DFT results

compound & space group & case & theory & result & lab value \\
\hline
HfTi2Ga4 & Immm & at 8 GPa & HSE06 hybrid DFT & calculated band-gap energy 0.00 eV & - \\
Bi$_3$As$_5$Te$_6$ & Pm & +2% biaxial strain in the (001) plane & HSE06 hybrid DFT & calculated band-gap energy 0.00 eV & - \\
SrCu$_7$O$_{12}$ & Im$\bar{3}$ & - & DFT (PBEsol) & volume 9.6 A^3/atom & - \\
Au$_2$Ag$_3$ & R$\bar{3}$m & - & r2SCAN meta-GGA & volume 17.4 A^3/atom & - \\
K$_2$CuAuC$_4$ & P4/mmm & - & DFT-LDA & E$_f$ 0.47 eV atom⁻¹ & - \\
TaNb4 & I4/m & - & DFT (PBEsol) & average DOS within approximately ±0.2 eV of the Fermi level 1.436 states/eV per atom & - \\
Sr3Zn6Al3SiGe2 & C2 & - & DFT (PBEsol) & E$_f$ -0.36 eV atom⁻¹ & - \\
La$_4$ZnAg$_2$Ga & R$\bar{3}$m & - & r2SCAN meta-GGA & density 6.873 g/cc; average distance from each atom to its closest neighbor 3.261 Å; lattice parameter a 5.365 Å; lattice constant c 26.35 Å; mean distance between the zinc site and the 8 closest atoms 3.293 Å & - \\
monoclinic manganese metagermanate & - & spins ferromagnetic & DFT (PBEsol) & volume 11.8 A^3/atom & MnGeO3 (Pbca): volume 12.07 Å³/atom (diffraction) \\
IrCo3Ni3 & R3m & - & DFT (PBEsol) & average DOS within approximately ±0.2 eV of the Fermi level 1.347 states/eV per atom; spin polarization P close to the Fermi level -49.13 %; largest atomic spin magnetic moment 1.740 Bohr magnetons & - \\
Al$_6$N$_3$P$_2$As & Pmm2 & at 16 GPa & r2SCAN meta-GGA & lattice parameter a 3.027 Å; lattice constant b 4.570 Å; lattice constant c 9.767 Å; density 4.189 g/cc; average distance from each atom to its closest neighbor 2.093 Å; d$_{min}$(Al–first shell) 1.943 Å & - \\
RuIn3 & P42/mnm & - & PET-OMat-S+D3(BJ) (machine-learned potential) & volume 22.4 A^3/atom & - \\
TiTaCo$_3$Ni & R3m & - & PET-OMat-S (machine-learned potential) & E$_f$ -0.28 eV atom⁻¹ & - \\
BeCN$_2$ & I$\bar{4}$2d & - & DFT-LDA & volume 9.0 A^3/atom & - \\
WTiMo2Te8 & Imm2 & -2.4% uniaxial strain along [010] & r2SCAN+rVV10 & average DOS within approximately ±0.4 eV of the Fermi level 0.351 states/eV per atom; energy difference ΔE with respect to the unstrained lattice 2.061 meV atom⁻¹; uniaxial stress (+ tensile, − compressive) -0.971 GPa & - \\
Na$_2$BaSiSe$_4$ & I$\bar{4}$2m & - & DFT (PBEsol) & hole effective mass (harmonic mean over directions) 0.968 m0; stiffness matrix element C11 58.74 GPa; stiffness matrix element C12 17.72 GPa; stiffness matrix element C13 17.79 GPa; stiffness matrix element C33 46.09 GPa & - \\
Ba3ZnP2O & P4/mmm & at 1.5 GPa & HSE06 hybrid DFT & volume 30.2 A^3/atom & - \\
Rb$_2$HgSe$_2$ & C2/m & on the lattice of Cs2HgSe2 & evGW0@r2SCAN & calculated band-gap energy 3.47 eV & - \\
La$_{12}$PdAuIn$_4$ & P$\bar{6}$2m & -0.75% biaxial strain in the (0001) plane & HSE06 hybrid DFT & volume 32.2 A^3/atom & - \\
Ag$_2$Te$_2$Se & C2/m & - & revTPSS & calculated band-gap energy 0.00 eV & - \\
Sn$_3$Se$_5$Te & Cm & - & rev-vdW-DF2 & mean distance between the tin site and the 6 closest atoms 2.900 Å & - \\
Mg$_6$S$_5$Te & R3 & - & DFT (PBEsol) & calculated band-gap energy 2.60 eV & - \\
CuCoCl$_3$I & P1 & - & DFT (PBEsol) & volume 27.0 A^3/atom & - \\
Sr$_2$Zn$_4$Ga$_3$Sn & P$\bar{4}$m2 & at 2 GPa & PET-MAD-S 1.6 (machine-learned potential) & volume 20.3 A^3/atom & - \\
hexagonal LiO & P63/mmc & -0.75% uniaxial strain along [1-100] & DFT (PBEsol) & calculated direct band gap 2.107 eV & unstrained LiO (P63/mmc): optical gap 3.0 eV (powder, 295 K, UV/Vis diffuse reflectance) \\
Pt3S2Te2Se2 & - & sheet, -1% biaxial strain in its plane & PBE0@PBE & calculated band-gap energy 1.70 eV & - \\
Mn2FeAl3 & P4/mmm & +2% biaxial strain in the (001) plane & DFT (PBEsol) & average DOS within approximately ±0.4 eV of the Fermi level 0.912 states/eV per atom; largest atomic spin magnetic moment 2.080 Bohr magnetons; MAE (positive for easy axis) 0.072 meV atom⁻¹; uniaxial magnetocrystalline anisotropy constant K$_u$ (positive for easy axis) 0.935 MJ/m³; M$_{orb}$ for the most magnetic atomic species 0.044 Bohr magnetons; mean biaxial stress (tension positive) 4.013 GPa & - \\
Ti3MoCo2Cu2 & P4mm & - & HSE06 hybrid DFT & stiffness matrix element C33 232.1 GPa; stiffness matrix element C44 112.3 GPa; Poisson's ratio (Hill) 0.295; polycrystalline P-wave velocity 6.260 km/s; polycrystalline shear wave velocity 3.376 km/s; θ$_D$ from elastic constants 472.6 K & - \\
dicobalt germanide (Co$_2$Ge) & P$\bar{6}$2m & - & r2SCAN meta-GGA & volume 11.6 A^3/atom & - \\
Ag$_5$Al$_4$ & P6$_3$/mcm & - & r2SCAN meta-GGA & density 7.233 g/cc; average distance from each atom to its closest neighbor 2.669 Å; lattice parameter a 7.785 Å; lattice constant c 5.663 Å; d$_{min}$(Ag–any atom) 2.588 Å & - \\
HfAl$_3$C$_2$N$_2$ & C2/m & - & DFT (PBEsol) & E$_f$ -0.45 eV atom⁻¹ & - \\
VNi3Se4 & P-42m & -1% biaxial strain in the (001) plane & DFT (PBEsol) & volume 18.0 A^3/atom & - \\